DFT (r2SCAN) predicts that Ti4CoNi8Al3 (space group P4/mmm) (at 8 GPa) has a lattice constant a of 2.693 Å, a c-axis lattice parameter of 26.15 Å, a calculated density of 7.015 g/cm3, a mean nearest-neighbor separation of 2.465 Å and a Ni-site bond length averaged over the 13 nearest neighbours of 2.604 Å.

HSE06+D3 gives C7H3F2As (space group P21/m) (at 4 GPa) a lattice constant a of 3.560 Å, a unit-cell edge length b of 7.245 Å, a c-axis lattice parameter of 10.98 Å, a calculated density of 2.350 g/cm3, a mean nearest-neighbor separation of 1.252 Å and a min. As–1NN distance of 1.651 Å.

DFT (r2SCAN) predicts that Sc2TiBiO6 (space group R3) has a lattice constant a of 5.475 Å, a c-axis lattice parameter of 14.51 Å, a calculated density of 5.855 g/cm3 and a mean nearest-neighbor separation of 2.044 Å.

DFT (r2SCAN) gives ZrTi₂SnS₈ (space group C2/m, #12) a lattice constant a of 12.53 Å, a unit-cell edge length b of 7.008 Å, a c-axis lattice parameter of 7.389 Å, a calculated density of 3.550 g/cm3, a mean nearest-neighbor separation of 2.469 Å and a cell angle beta (conventional cell) of 125.8 degrees.

hybrid DFT (HSE06) gives SrAu2GeO4 (space group I222) a lattice constant a of 5.715 Å, a unit-cell edge length b of 6.617 Å, a c-axis lattice parameter of 7.185 Å, a calculated density of 7.556 g/cm3, a mean nearest-neighbor separation of 1.943 Å and a min. Au–1NN distance of 2.055 Å.

DFT (r2SCAN) gives InGa₆P₄Sb₃ (space group Cm, #8) a lattice constant a of 13.66 Å, a unit-cell edge length b of 4.091 Å, a c-axis lattice parameter of 12.25 Å, a calculated density of 4.983 g/cm3, a mean nearest-neighbor separation of 2.436 Å and a cell angle beta (conventional cell) of 95.50 degrees.

Measurements on ZrPtSi (Pnma) find a = 6.597, b = 3.902, c = 7.539 Å (quoted from experiment, on the paper's own axes). DFT (r2SCAN) gives ZrPtSi (space group Pnma, #62) (under uniaxial strain of +1.2% in the [100] direction) a lattice constant a of 6.711 Å, a unit-cell edge length b of 3.895 Å, a c-axis lattice parameter of 7.546 Å, a calculated density of 10.59 g/cm3, a mean nearest-neighbor separation of 2.575 Å and a min. Pt–1NN distance of 2.476 Å.

DFT (PBEsol) gives MnFeCo₃PtNi₂ (space group P2/m, #10) (biaxial ε∥ = +3.6%, (001) plane) a lattice constant a of 5.247 Å, a unit-cell edge length b of 3.655 Å, a c-axis lattice parameter of 4.978 Å, a calculated density of 10.44 g/cm3, a mean nearest-neighbor separation of 2.448 Å and a min. Fe–1NN distance of 2.489 Å.

Measurements on unstrained Sb4Te3 (R-3m) find a = 4.275, c = 83.564 Å (293 K, diffraction). r2SCAN+D3(BJ) gives Sb₄Te₃ (space group R3̄m, #166) (biaxial ε∥ = -1.5%, (0001) plane) a lattice constant a of 4.235 Å, a c-axis lattice parameter of 85.72 Å, a calculated density of 6.508 g/cm3, a mean nearest-neighbor separation of 2.984 Å, a min. Te–1NN distance of 2.982 Å and a longest Te–X distance (X = first-shell neighbor) of 3.156 Å.

DFT (r2SCAN) predicts that BaCuO₂ (space group Cmmm, #65) (under uniaxial strain of +1.6% in the [010] direction) has a lattice constant a of 5.649 Å, a unit-cell edge length b of 11.76 Å, a c-axis lattice parameter of 3.708 Å, a calculated density of 6.281 g/cm3, a mean nearest-neighbor separation of 2.158 Å and a min. Ba–1NN distance of 2.688 Å.

DFT (r2SCAN) gives Zr₄Pt₂NiPd (space group P1, #1) a lattice constant a of 4.311 Å, a unit-cell edge length b of 5.387 Å, a c-axis lattice parameter of 6.376 Å, a calculated density of 10.32 g/cm3 and a mean nearest-neighbor separation of 2.738 Å.

DFT (r2SCAN) gives CuPTe3 (space group P42/mnm) a lattice constant a of 5.659 Å, a c-axis lattice parameter of 17.37 Å, a calculated density of 5.699 g/cm3, a mean nearest-neighbor separation of 2.541 Å, a min. Te–1NN distance of 2.514 Å and a longest Te–X distance (X = first-shell neighbor) of 2.689 Å.